Calculated properties

CdMgSeTe (P4/mmm, No. 123) by DFT (LDA) => volume per atom 23.5 Å3/atom
Cu2SnSiO6 (R3, No. 146) by DFT-PBEsol => volume per atom 10.1 Å3/atom
wurtzite BeO (P63mc, No. 186), +0.5% equibiaxial strain in (0001) by DFT-PBEsol => volume per atom 6.9 Å3/atom; vs experiment: unstrained BeO (P63mc): volume = 6.90 Å³/atom (diffraction)
MgSiO3 (Cm, No. 8), P = 2.5 GPa by DFT-PBEsol => volume per atom 9.6 Å3/atom; vs experiment: MgSiO3 (Pbca) at ambient pressure: volume = 10.39 Å³/atom (diffraction)
HfZrN2 (C2/m), C2/m order with 50% unlike pairs by DFT-PBE => volume per atom 11.9 Å3/atom
GaAlN2 (P3m1) by PET-OMAD-S (machine-learned potential) => volume per atom 10.9 Å3/atom
CuInSi (I4mm, No. 107) by rev-vdW-DF2 => volume per atom 17.4 Å3/atom
HfZr3CN3 (R3m), +0.5% uniaxial strain along [1-100] by PET-OMat-S (machine-learned potential) => volume per atom 12.3 Å3/atom
t-Te by DFT (LDA) => volume per atom 31.3 Å3/atom; vs experiment: volume = 34.00 Å³/atom (diffraction)
TiNb3C2N2 (R3m, No. 160), ε_[11-20] = +1.5%, uniaxial by DFT-PBEsol => volume per atom 10.6 Å3/atom
Sr2ZrGeO6 (Fm-3m, No. 225) by DFT-r2SCAN => volume per atom 12.5 Å3/atom
Ca2ZnO3 (P-6m2, No. 187) by DFT-PBEsol => volume per atom 14.6 Å3/atom